Calculated properties

InIrFeHf (F-43m), -1.2% biaxial strain in the (110) plane | PBEsol | volume per atom 15 A^3/atom
NiAs-type ScTe, +3% uniaxial strain along [11-20], other dimensions held | PBEsol (remark: without LO-TO splitting) | highest phonon wavenumber at q = 0 (without LO–TO splitting) 217 cm^-1
ilmenite-type ZnSiO3 (R-3), at 10 GPa | PBEsol | static dielectric constant κ 12
LiNaRb2Te2 (P-4m2) | mTASK | conduction-band effective mass 0.61 m₀
LiAuMoO4 (I-4) | r2SCAN | conduction-band effective mass 0.85 m₀
FeSc5S6 (P-31m) | PBEsol+DMFT (remark: not the ground state) | largest long-lived d-shell local moment in the paramagnetic state 2.486 μ_B | largest unscreened (instantaneous) d-shell local moment 2.660 μ_B
Ag2Cs3Cl2Br3 (I4/mmm), -1% uniaxial strain along [110] | rev-vdW-DF2 | volume per atom 37 A^3/atom
CoZr3 (Cmcm), +1.5% shear strain between [010] and [001] | PBEsol | density of electronic states g(E) within roughly 0.2 eV on either side of the Fermi level 1.137 states/eV per atom | strain energy Es 0.571 meV atom⁻¹ | stress in shear 0.642 GPa
WZrTaSi6 (Fmm2) | HSE12s | density of electronic states g(E) within roughly 0.2 eV on either side of the Fermi level 0.178 states/eV per atom
PtW (Pmma) | HSE06 | lowest ω_opt(Γ) (< 0 if imaginary) 91.61 cm^-1
1T-NiTe2 | LDA | volume per atom 21 A^3/atom; vs experiment: volume = 22.94 Å³/atom (diffraction)
Ge4Sn (R3m) | GFN1-xTB (tight binding) (remark: without LO-TO splitting) | highest phonon wavenumber at q = 0 (without LO–TO splitting) 248 cm^-1
MnK2Cl4Br2 (I4/mmm), +1.2% biaxial strain in the (001) plane | PBEsol+DMFT | calculated bandgap 1.5 eV
Pd2Ta3 (I4/mmm) | HSE12s | density of electronic states g(E) within roughly 0.2 eV on either side of the Fermi level 0.529 states/eV per atom
SnPb2SrTe4 (P4/mmm) | PBEsol | conduction-band effective mass 0.13 m₀
BePb2SSe2 (P-3m1) | r2SCAN | volume per atom 23 A^3/atom
AsOF (Pna21), +3% uniaxial strain along [001], other dimensions held | r2SCAN-L | calculated bandgap 4.3 eV
C15 Co2Ti, +1.8% shear strain between [001] and [110] | MEAM (force field) (remark: without LO-TO splitting) | highest phonon wavenumber at q = 0 (without LO–TO splitting) 396 cm^-1
CoLa2Ge (R3m) | r2SCAN | lowest ω_opt(Γ) (< 0 if imaginary) 76.81 cm^-1
MoNbTa2C3 (R3m) | SevenNet-l3i5 (machine-learned potential) | volume per atom 12 A^3/atom
AgGa2SbSe2 (I-4m2) | HSE06 (remark: doubtful) | calculated minimum vertical band gap 0.266 eV
V5Si (Cmmm) | LDA (remark: doubtful: it includes the strain energy of another functional's geometry) | formation energy from the elements -0.2 eV/atom
Al2GaB2N5 (R3m) | r2SCAN | volume per atom 9 A^3/atom
NaYRuH6 (F-43m), -2.4% biaxial strain in the (111) plane | PBEsol+DMFT | largest long-lived d-shell local moment in the paramagnetic state 0.000 μ_B | largest unscreened (instantaneous) d-shell local moment 1.277 μ_B